With vdW-DF3-opt2, we obtain for chalcopyrite ZnSiP2 a lattice constant a of 5.386 Å and a lattice constant c of 10.492 Å. As measured, it has a = 5.4, c = 10.44 Å.